Computed values

InAl4As4Sb [I-4m2], +1.6% biaxial strain in the (001) plane by MACE-MPA-0 (machine-learned potential) → energy relative to the unstrained cell 2.896 meV/atom, mean in-plane stress, positive in tension 1.109 GPa
V$_{5}$ReFe$_{4}$ [P4/mmm, No. 123] by DFT-r2SCAN (remark: doubtful) → lowest optical phonon at the zone centre (negative if imaginary) 71.32 cm⁻¹
W$_{2}$MoCo$_{3}$ [Pmm2, No. 25], biaxially strained by -2.4% in the (010) plane by DFT-r2SCAN → lattice constant a 2.607 Å, lattice constant b 3.662 Å, lattice constant c 8.041 Å, density 13.85 g/cm³, mean distance to the nearest neighbour 2.513 Å, shortest distance from Mo to its first shell of neighbours 2.598 Å
Cs$_{3}$TaO$_{4}$ [I$\bar{4}$2m, No. 121] by DFT-PBEsol → elastic constant C13 25.17 GPa, elastic constant C33 37.02 GPa, elastic constant C44 8.52 GPa, Poisson's ratio (Hill average) 0.383, longitudinal speed of sound in a polycrystal 2.796 km/s, transverse speed of sound in a polycrystal 1.218 km/s
Ni7Cd [Fm-3m] by DFT-PBEsol → elastic constant C44 125.9 GPa, largest spin moment on one atom 0.493 μB, Poisson's ratio (Hill average) 0.309, longitudinal speed of sound in a polycrystal 5.755 km/s, transverse speed of sound in a polycrystal 3.023 km/s, elastic Debye temperature 447.5 K
PuGa [P4/mmm] by DFT-PBEsol (remark: not the ground state) → density 13.18 g/cm³, mean distance to the nearest neighbour 2.987 Å, lattice constant a 2.987 Å, lattice constant c 4.431 Å, shortest distance from Ga to another atom 2.987 Å
Ti$_{2}$Cu$_{2}$Co$_{2}$ZnAl [P$\bar{4}$m2, No. 115] by DFT-PBEsol (remark: without LO-TO splitting) → highest zone-center phonon frequency 335 cm⁻¹
VFe5S8 [Pm] by vdW-DF2 → density of states within about 0.4 eV of the Fermi level 0.760 states/eV per atom
Zr$_{2}$HfWN$_{4}$ [C2/m, No. 12] by DFT-r2SCAN → volume 11.5 Å³ per atom
B$_{5}$P$_{2}$AsSb$_{2}$ [P1, No. 1], P1 configuration, 44% heteroatomic pairs by DFT-PBEsol → volume 14.2 Å³ per atom
FePt$_{2}$Co [Pmmm, No. 47] by PET-OMat-S (machine-learned potential) → formation energy -0.17 eV per atom
Ag$_{2}$BiSbSe$_{4}$ [Cmme, No. 67] by DFT-HSE06 (remark: doubtful: it includes the strain energy of another functional's geometry) → formation energy -0.23 eV per atom
Si$_{7}$C [Pm, No. 6], at p = 2.5 GPa by GFN1-xTB (tight binding) → volume 18.5 Å³ per atom
In$_{2}$TiF$_{6}$ [P$\bar{3}$m1, No. 164], uniaxial strain ∥ [1$\bar{1}$00]: +0.8% by TM → theoretical band gap 2.93 eV
Cs2RbAsF6 [Fm-3m] by vdW-DF3-opt1 → volume 20.5 Å³ per atom
SbAl$_{4}$PAs$_{4}$ [R3m, No. 160] by DFT-r2SCAN → volume 24.2 Å³ per atom
Ta3MnO8 [Cm] by PET-OMat-S (machine-learned potential) (remark: not the ground state) → lowest optical phonon at the zone centre (negative if imaginary) 69.30 cm⁻¹
Zr6MoWN12 [Cm], +1% uniaxial strain along [010] by DFT-HSE06 → theoretical band gap 2.48 eV
Ga4Al2As3Sb3 [P3m1] by DFT-PBEsol → elastic constant C44 29.85 GPa, Poisson's ratio (Hill average) 0.265, Vickers hardness (empirical estimate) 4.966 GPa, longitudinal speed of sound in a polycrystal 4.560 km/s, transverse speed of sound in a polycrystal 2.577 km/s, elastic Debye temperature 288.8 K
TeAsI [P2$_{1}$/m, No. 11], biaxially strained by +2.4% in the (100) plane by evGW@r2SCAN → theoretical smallest direct gap 1.420 eV
UGe2 [Cmmm], +4.5% biaxial strain in the (100) plane by HSEsol → theoretical band gap 0.00 eV [experiment: unstrained UGe2 (Cmmm): band gap = 0 eV (a metal, no gap)]
trimanganese silicide [Fm$\bar{3}$m, No. 225], biaxially strained by +1% in the (001) plane by DFT (LDA) → orbital moment of the most magnetic element 0.007 μB, energy relative to the unstrained cell -1.104 meV/atom, mean in-plane stress, positive in tension 1.733 GPa
Sr$_{4}$CrFeO$_{6}$ [C2/m, No. 12], uniaxial strain ∥ [001]: +0.8% by vdW-DF2 (remark: doubtful) → volume 15.6 Å³ per atom
Rh$_{7}$Zn [Fm$\bar{3}$m, No. 225] by r2SCAN+D3(BJ)-ATM+SOC → formation energy -0.10 eV per atom
Ru$_{3}$Co$_{5}$ [Pmm2, No. 25] by DFT-PBEsol → volume 11.4 Å³ per atom
C3Si [Pmma] by GFN1-xTB (tight binding) → volume 8.2 Å³ per atom
Na3Ba3Sb2Bi [P-62m], +1.2% shear strain between [11-20] and [0001] by DD-r2SCANH → theoretical smallest direct gap 1.496 eV
Ge2SnTe4 [C2/m], -0.8% biaxial strain in the (001) plane by DFT-PBEsol → density of states within about 0.2 eV of the Fermi level 0.368 states/eV per atom, energy relative to the unstrained cell 0.868 meV/atom, mean in-plane stress, positive in tension -0.556 GPa
LuCdSn$_{2}$ [P4/nmm, No. 129] by DFT-HSE06 (remark: doubtful: it includes the strain energy of another functional's geometry) → formation energy -0.40 eV per atom
hafnium oxide [Pca2$_{1}$, No. 29] by B1WC → theoretical band gap 5.80 eV [experiment: HfO2 (phase not stated): band gap = 5.8 eV]
FePtPdCu [I$\bar{4}$m2, No. 119] by DFT (LDA) → formation energy -0.12 eV per atom
Cr [Fm-3m] by r2SCAN+rVV10 → density of states within about 0.2 eV of the Fermi level 1.690 states/eV per atom, mean Fermi velocity 3.309 10⁵ m/s, energy relative to the bcc structure 464.6 meV/atom